{"formula": "BSbO4", "sg": "#82", "case": "(100) slab, 9.6 Å thin film", "xc": "rSCAN", "electron affinity [eV]": 3.84}
{"formula": "cubic perovskite MgRbF3", "sg": "#221", "case": "neutral Mg interstitial (Mg(i)), cell size N_atoms = 35", "xc": "DFT (PBE)", "largest shift of a host atom [Å]": 1.160}
{"formula": "GaInAl4Se6", "case": "free-standing 2D crystal", "xc": "DFT (PBE)", "remark": "doubtful", "electron affinity [eV]": 3.80}
{"formula": "omega-Ti", "case": "neutral vacancy (VTi) (14-fold site), 36-atom supercell, referenced to the pure elements", "xc": "MACE-MPA-0 (machine-learned potential)", "formation energy [eV]": 2.96}
{"formula": "PbSe", "case": "(110)-cut slab, thickness ≈ 13 Å, Cd substituted for the outermost Pb", "xc": "DFT (LDA)", "ionization potential [eV]": 5.34}
{"formula": "SnGe3Si8", "sg": "P3m1", "xc": "hybrid DFT (HSE06)", "theoretical widest gap near the Fermi level [eV]": 0.405, "theoretical gap between filled and empty levels [eV]": 0.405}
{"formula": "NbLi3Te2S2", "sg": "#35", "xc": "PET-OMAD-S (machine-learned potential)", "shear modulus (Hill average) [GPa]": 4.39, "Young's modulus (Hill average) [GPa]": 11.48, "highest zone-centre vibration of the computed cell [cm⁻¹]": 462.5, "energy of mixing from Li3NbS4 and Li3NbTe4 in the P-43m structure [meV/atom]": -9.861, "Poisson's ratio (Hill average)": 0.308, "longitudinal speed of sound in a polycrystal [km/s]": 2.316}
{"formula": "CdZnO2", "sg": "Cm", "case": "neutral Cd vacancy, under +3% of biaxial strain in the (10-10) plane (on the ordered crystal's own axes), 36-atom cell", "xc": "DFT (r2SCAN)", "net spin moment of the cell [μB]": 2, "largest spin moment on one atom [μB]": 0.399}
{"formula": "ordered Si2.5Ge0.5N4", "sg": "#82", "xc": "DFT (PBEsol)", "electron effective mass [m_e]": 0.64}
{"formula": "TiO2", "sg": "#62", "case": "(010) slab, 7.4 Å thin film", "xc": "DFT (LDA)", "electron affinity [eV]": 4.67, "lab value": "TiO2 (rutile, P42/mnm): electron affinity 3.9 eV (approximate)"}
{"formula": "AlInGa4N6", "sg": "Cmm2", "xc": "DFT (r2SCAN)", "remark": "doubtful", "hole mass (harmonic mean over directions) [m_e]": 0.970}
{"formula": "LiSbF2Br2", "sg": "#31", "case": "(100) slab, 3.9 Å thin film", "xc": "DFT (PBEsol)", "surface energy [J/m2]": 0.08}
{"formula": "Pb2SnIn3Na2", "sg": "#47", "xc": "DFT (PBE)", "mean distance from Sn to its 12 nearest neighbours [Å]": 3.369}
{"formula": "MoWSeTe3", "sg": "#156", "case": "neutral W antisite on the Se site (WSe), cell size N_atoms = 24", "xc": "DFT (PBE)", "remark": "doubtful", "net spin moment of the cell [μB]": 0.147, "largest spin moment on one atom [μB]": 0.049}
{"formula": "Ba-122 (Fe2BaAs2)", "xc": "PET-OMat-S (machine-learned potential)", "volume [Å³/atom]": 20.1, "lab value": "volume 20.43 Å³/atom (293 K, diffraction)"}
{"formula": "HfAl2O5", "sg": "#63", "xc": "DFT (PBE)", "electron effective mass [m_e]": 0.45}
{"formula": "ZrTa2", "sg": "I4/mmm", "xc": "DFT (LDA)", "density of states within about 0.2 eV of the Fermi level [states/eV per atom]": 1.303, "mean Fermi velocity [10⁵ m/s]": 3.638}
{"formula": "Ti5Ge3", "sg": "#193", "case": "neutral vacant Ge site (VGe), cell size N_atoms = 32", "xc": "DFT (PBEsol)", "mean outward shift of the defect site's first shell of neighbours [Å]": -0.020, "largest shift of a host atom [Å]": 0.166}
{"formula": "W2Nb", "sg": "#69", "xc": "vdW-DF-cx", "density of states within about 0.2 eV of the Fermi level [states/eV per atom]": 0.457, "mean Fermi velocity [10⁵ m/s]": 7.833}
{"formula": "YInN2", "sg": "P4/mmm", "case": "(110) surface, 4.8 Å film", "xc": "vdW-DF-cx", "work function [eV]": 3.53}
{"formula": "InS", "sg": "#160", "case": "free-standing 2D crystal, 2-layer stack", "xc": "HSE06@PBE", "theoretical smallest direct gap [eV]": 2.097, "lab value": "bulk InS (orthorhombic, Pnnm): smallest direct gap 2.58 eV (single crystal, 10 K, optical absorption)"}
{"formula": "Zn5HgSe6", "sg": "#6", "case": "Se-site Cl (ClSe) (site 3 of 6), Cl doping level: 16.7%", "xc": "DFT (r2SCAN)", "lattice constant a [Å]": 6.960, "lattice constant b [Å]": 3.983, "lattice constant c [Å]": 11.21, "mean distance from the doped site to its 4 nearest neighbours [Å]": 2.865, "change in volume per atom [%]": 7.833}
{"formula": "Zn2Ag2LaNa", "sg": "#8", "case": "(010) slab, 7.0 Å thin film", "xc": "PET-OMAD-S (machine-learned potential)", "surface energy [J/m2]": 0.80}
{"formula": "Cd2MgS3", "sg": "#31", "case": "(100) slab, 6.1 Å thin film", "xc": "DFT (r2SCAN)", "mean distance to the nearest neighbour [Å]": 2.440, "distance between the film's outermost nuclei [Å]": 4.451, "shortest distance between two atoms [Å]": 2.365}
{"formula": "ZnHg2Te3", "sg": "#5", "case": "Hg-site Al (AlHg), substituted fraction x = 1/8", "xc": "DFT (r2SCAN)", "substitution energy [eV]": 0.16}
{"formula": "ScAl4InN6", "sg": "C2/m", "xc": "SCAN", "hole mass (harmonic mean over directions) [m_e]": 0.486}
{"formula": "NbTaLiNaO6", "sg": "#146", "xc": "MACE-MPA-0 (machine-learned potential)", "bulk modulus [GPa]": 74}
{"formula": "PtCs2Cl3F3", "sg": "#42", "xc": "DFT (LDA)", "remark": "doubtful: the cell and its end members may not have kept one structure", "energy of mixing from Cs2PtF6 and Cs2PtCl6 in the Fm-3m structure [meV/atom]": 38.07}
{"formula": "3R-NbSe2", "sg": "R3m", "xc": "PBE+D3(BJ)", "volume [Å³/atom]": 20.9, "lab value": "volume 21.62 Å³/atom (diffraction)"}
{"formula": "rutile VO2", "sg": "P42/mnm", "case": "(100) surface, 4.5 Å film", "xc": "vdW-DF2", "theoretical band gap [eV]": 0.00, "lab value": "bulk VO2 (phase not stated): optical gap 0.6 eV (semiconducting low-temperature phase, approximate, gradual absorption edge, optical absorption)"}
{"formula": "SnCu2Ag", "sg": "#31", "xc": "DFT (PBEsol)", "lowest optical phonon at the zone centre (negative if imaginary) [cm⁻¹]": 63.74}
{"formula": "ordered Mg0.5Zn0.5Se", "sg": "#166", "xc": "DFT (r2SCAN)", "lattice constant a [Å]": 3.818, "lattice constant c [Å]": 18.68}